Simulation summary

* HfTi2NbSi8 (space group Amm2): r²SCAN+rVV10 (remark: doubtful: it includes the strain energy of another functional's geometry) formation energy per atom -0.5 eV atom⁻¹
* TiGa (space group P4/nmm), using the TiAl cell parameters: r2SCAN average DOS within approximately ±0.2 eV of the Fermi level 0.893 states/eV per atom, mean Fermi velocity ⟨vF⟩ 2.689 10⁵ m/s
* MgZn4O5 (space group R-3m), shear strain of +3.38% between the [0001] and [11-20] directions: PBE+D3(BJ) (remark: doubtful) directionally averaged hole effective mass (harmonic mean) 1.110 m_e
* Ag4NiF7 (space group F-43m): PBE+U length of lattice vector a 9.575 Å
* PtMgO2 (space group R-3m): SevenNet-l3i5 (machine-learned potential) second-order elastic constant C44 30.96 GPa, VRH Poisson's ratio 0.344, isotropic aggregate VP 4.752 km s⁻¹, polycrystalline shear wave velocity 2.319 km s⁻¹, θD from elastic constants 340.7 K
* PtPdAuCd (space group P2/m): SCAN average DOS within approximately ±0.2 eV of the Fermi level 0.468 states/eV per atom, mean Fermi velocity ⟨vF⟩ 6.121 10⁵ m/s
* WMoO6 (space group P4/n), -2.25% strain applied along the [100] axis: PBE cell parameter along the c axis 8.202 Å, crystallographic density Dx 5.587 g/cm³, average nearest-neighbor distance 1.817 Å, shortest W–X distance (X in the first shell) 1.747 Å, distance from W to its farthest first-shell neighbor 1.917 Å, average transverse strain 0.266 %
* Sr2TiVO6 (space group P4/mmm), +1.5% shear strain between [100] and [001]: r2SCAN total magnetic moment per atom 0.1 μ_B/atom
* In2GaAs3 (space group P3m1): PBE crystallographic density Dx 5.239 g/cm³, average nearest-neighbor distance 2.583 Å, length of lattice vector a 4.275 Å, cell parameter along the c axis 10.50 Å, mean As-site bond distance (CN = 4) 2.621 Å
* NbWGe2Si2 (space group Amm2): PBE volume 15 Å^3/atom
* 3C-SiC (space group F-43m), -1.5% strain applied along the [001] axis: PET-OMAD-S (machine-learned potential) energy relative to the unstrained structure 2.109 meV per atom, tension-positive uniaxial stress -4.321 GPa
* Sn2HfSiO8 (space group P2), using the Sn2GeSiO8 cell parameters: r2SCAN average nearest-neighbor distance 1.848 Å, mean Hf-site bond distance (CN = 6) 2.018 Å
* B3 ZnO: r2SCAN (remark: doubtful: it includes the strain energy of another functional's geometry) formation energy per atom -1.6 eV atom⁻¹ [expt.: ZnO (zincite, P63mc): formation enthalpy -350.46 kJ/mol, or -1.8161 eV/atom (298 K)]
* NbSnS4, two-dimensional structure: PBE average DOS within approximately ±0.2 eV of the Fermi level 0.465 states/eV per atom
* Co2HfWO8 (space group Amm2): PET-OMat-S (machine-learned potential) (remark: not the ground state) G_VRH 25.97 GPa, E_Hill 66.44 GPa
* SnGeO2 (space group Imma): r²SCAN+rVV10 crystallographic density Dx 5.990 g/cm³, average nearest-neighbor distance 2.094 Å, length of lattice vector a 5.176 Å, unit-cell parameter b 5.202 Å, cell parameter along the c axis 18.39 Å
* TaPV2O10 (space group P4): PBE (remark: doubtful) directionally averaged hole effective mass (harmonic mean) 1.516 m_e
* CdZnTe2 (space group P3m1), +0.75% biaxial strain in the (0001) plane: HSE06@PBE theoretical minimum direct band gap 1.337 eV
* Nb2InC MAX phase (space group P63/mmc), +0.75% biaxial strain in the (11-20) plane: WC average DOS within approximately ±0.2 eV of the Fermi level 0.463 states/eV per atom
* Sr2ZrPbO6 (space group Amm2): PBE volume 15 Å^3/atom
* LuAgV4O12 (space group P-1), -1% equibiaxial strain in (001): PBEsol volume 14 Å^3/atom
* Ge2N2O (space group Cmc21): PBEsol (remark: doubtful: it includes the strain energy of another functional's geometry) formation energy per atom -0.6 eV atom⁻¹
* EuNi4Cd4 (space group P63/mmc): PBE+U formation energy per atom 0.0 eV atom⁻¹
* zinc-blende SnC: PBE0@PBE theoretical band gap Eg 2.1 eV
* W8CoNiSi2 (space group P422), (001) biaxial strain, ε∥ = -4.5%, ε⊥ = 0: PBEsol theoretical band gap Eg 0.0 eV
* HfZr3O8 (space group P-4m2), (100) biaxial strain, ε∥ = +2.25%, ε⊥ = 0: PBE0@PBE theoretical minimum direct band gap 6.793 eV
* Cd2AsCl (space group P-6m2): LDA theoretical band gap Eg 0.0 eV
* antifluorite Mg2Pb: r2SCAN length of lattice vector a 6.821 Å, crystallographic density Dx 5.355 g/cm³, average nearest-neighbor distance 2.953 Å, shortest Pb–X distance (X in the first shell) 2.953 Å, distance from Pb to its farthest first-shell neighbor 2.953 Å [expt.: a = 6.836 Å (antifluorite, 298 K), density 5.1 g/cm³ (antifluorite)]
* matlockite (PbFCl) (space group P4/nmm), +3% biaxial strain in the (001) plane: WC directionally averaged hole effective mass (harmonic mean) 1.379 m_e
* WGeSiO6 (space group P2): PBE volume 16 Å^3/atom
* Ba2ZnWO6 (space group Fm-3m): PBEsol crystallographic density Dx 7.702 g/cm³, average nearest-neighbor distance 2.140 Å, length of lattice vector a 8.116 Å, mean W-site bond distance (CN = 6) 1.933 Å [expt.: a = 8.122 Å (experimental value quoted from Iwakura et al.)]
* Mo2CoPdSi2 (space group R-3m): r2SCAN average DOS within approximately ±0.2 eV of the Fermi level 0.601 states/eV per atom